Calculated properties

compound; space group; theory; volume [Å³/atom]; experiment
rhombohedral As2 Te4 Zr5; R-3m; DFT (r2SCAN); 25.0; -
orthorhombic Al1 Hg1 Sr1; Pnma; DFT (r2SCAN); 26.0; -
V2AlB6; P6/mmm; DFT (r2SCAN); 8.0; -
rhombohedral As1 In1 Te1 Zn1; R3m; r2SCAN+rVV10; 28.2; -
hexagonal zirconium monophosphide; P6₃/mmc; DFT (r2SCAN); 18.7; ZrP (Fm-3m): volume = 18.30 Å³/atom (diffraction)
tetragonal Al1 Re4 Ti5; P4/mmm; DFT (r2SCAN); 15.2; -
Li3MgAu2; C2/m; DFT (r2SCAN); 16.2; -
orthorhombic Ca2 O3 Zn1; Cmcm; DFT (r2SCAN); 14.5; -
orthorhombic O2 Ta3; Aem2; r2SCANh; 14.2; -
anti-CdI2-type dititanium monoxide; P-3m1; DFT (r2SCAN); 12.1; -
tetragonal C1 Hf2 N1; P4/mmm; DFT (r2SCAN); 12.0; -
orthorhombic Ga3 La1 Sr1; Cmcm; DFT (r2SCAN); 26.6; -
orthorhombic Ba1 O2 Rb2; Pbcn; PBE0; 25.9; -
rhombohedral Bi2 Cu1 Fe1 O6; R3; r2SCANh; 12.0; -
orthorhombic LaScO3; Pnma; hybrid DFT (HSE06); 13.2; volume = 13.31 Å³/atom (diffraction)
AlN (aluminium nitride); -; DFT (r2SCAN); 10.4; volume = 10.43 Å³/atom (diffraction)
ZrNI; R-3m; optB86b-vdW; 21.0; -
orthorhombic BaBi₂Ta₂O₉ (barium bismuth tantalate); Fmm2; hybrid DFT (HSE06); 14.4; BaBi2Ta2O9 (I4/mmm): volume = 14.09 Å³/atom (diffraction)
orthorhombic Cu1 Rh1 Zr1; Cmcm; DFT (PBEsol); 15.8; -
rhombohedral N4 Pd1 Sr8; R-3m; r2SCAN+rVV10; 27.6; -
tetragonal Ba2 In1 Na2; I4/mmm; DFT (r2SCAN); 43.2; -
orthorhombic Ba4 In1 O1; Cmcm; vdW-DF-cx; 35.4; -
MgCdZn2Te4; I-42m; r2SCAN+rVV10; 30.9; -
Zr15VO32; P1; DFT (r2SCAN); 11.7; -